We ran r2SCAN+rVV10 on LuScMn₄C₄ (#22) and found that its atomic volume is 10.7 Å3/atom. We ran EAM (force field) on PtPd₃ (#139) and found that its atomic volume is 14.6 Å3/atom. When Ga₄As₃Bi (#215) is calculated with SG4, the atomic volume is 24.6 Å3/atom. When Na₂YScSe₄ (#10) is calculated with DFT (PBEsol), the atomic volume is 23.7 Å3/atom. We ran MACE-MPA-0 (machine-learned potential) on In₂CrTeO₈ (#65) and found that its atomic volume is 12.2 Å3/atom. When U₂Fe₂Sn (#127) is calculated with r2SCAN meta-GGA, the atomic volume is 17.4 Å3/atom. In the lab, it shows a volume of 18.34 Å³/atom (diffraction). We ran r2SCAN meta-GGA on scrutinyite (lead dioxide) and found that its atomic volume is 13.8 Å3/atom. Measurements on it find a volume of 13.49 Å³/atom (diffraction). We ran r2SCAN meta-GGA on Mg₂Zn₄S₅Te (#8) and found that its atomic volume is 22.0 Å3/atom. When VWMoGe6 (Fmm2) is calculated with PET-OMat-S (machine-learned potential), the atomic volume is 15.3 Å3/atom. When Ca₂Cu₂Sn (#15) is calculated with DFT (PBEsol), the atomic volume is 21.3 Å3/atom. We ran rev-vdW-DF2 on PdTeI₂ (#11) (remark: doubtful: this method may have relaxed the cell to another structure than the given one) and found that its atomic volume is 30.7 Å3/atom. When AlBSb₂ (#122) is calculated with DFT (PBEsol), the atomic volume is 24.6 Å3/atom. We ran DFT (PBEsol) on Sc₂ZrO (#65) and found that its atomic volume is 17.0 Å3/atom. When cobalt(III) chloride (CoCl₃) (#12) is calculated with r2SCAN+rVV10, the atomic volume is 20.0 Å3/atom. When Ti₂WCo (#65) is calculated with PET-OMat-S (machine-learned potential), the atomic volume is 14.6 Å3/atom. We ran PET-OMat-S (machine-learned potential) on ScMnRuSi2 (I-4m2) and found that its atomic volume is 15.4 Å3/atom. We ran MACE-MPA-0 (machine-learned potential) on Sc₆Zn₄CdSi (#65) and found that its atomic volume is 19.0 Å3/atom. When WSTe (#44) is calculated with rVV10, the atomic volume is 22.5 Å3/atom. We ran PET-OMat-S (machine-learned potential) on ScCu₂AlGa₂ (#66) and found that its atomic volume is 15.8 Å3/atom. When Au₃In₄Bi₃ (#156) is calculated with r2SCAN meta-GGA, the atomic volume is 27.0 Å3/atom. When Al2S3 (I41md) is calculated with r2SCAN meta-GGA, the atomic volume is 23.9 Å3/atom. When GdNiAl (P-62m) is calculated with r2SCAN meta-GGA, the atomic volume is 18.3 Å3/atom. We ran HSE06 hybrid DFT on Pt₃ZnPb₂ (#63) and found that its atomic volume is 20.1 Å3/atom. We ran r2SCAN+D3(BJ) on berndtite (tin disulfide) (#164) and found that its atomic volume is 23.0 Å3/atom. When EuMg2Ge2 (Fmmm) is calculated with DFT (PBEsol), the atomic volume is 21.7 Å3/atom. When WSnS₄ (#8) is calculated with rVV10, the atomic volume is 21.9 Å3/atom. When Sr₆AsP₂At₃ (#12) is calculated with LAK, the atomic volume is 37.4 Å3/atom. When Cs₂ThBr₆ (#225) is calculated with PET-OMat-S (machine-learned potential), the atomic volume is 43.2 Å3/atom. When aluminium monoxide (AlO) (#139) is calculated with r2SCAN meta-GGA, the atomic volume is 12.7 Å3/atom. We ran r2SCAN meta-GGA on SrSbVO₅ (#2) and found that its atomic volume is 15.7 Å3/atom. We ran PET-MAD-S 1.6 (machine-learned potential) on cadmium tin arsenide (CdSnAs₂) (#43) and found that its atomic volume is 28.4 Å3/atom. When Cu₄InSn₂Bi (#25) is calculated with r2SCAN meta-GGA, the atomic volume is 19.2 Å3/atom.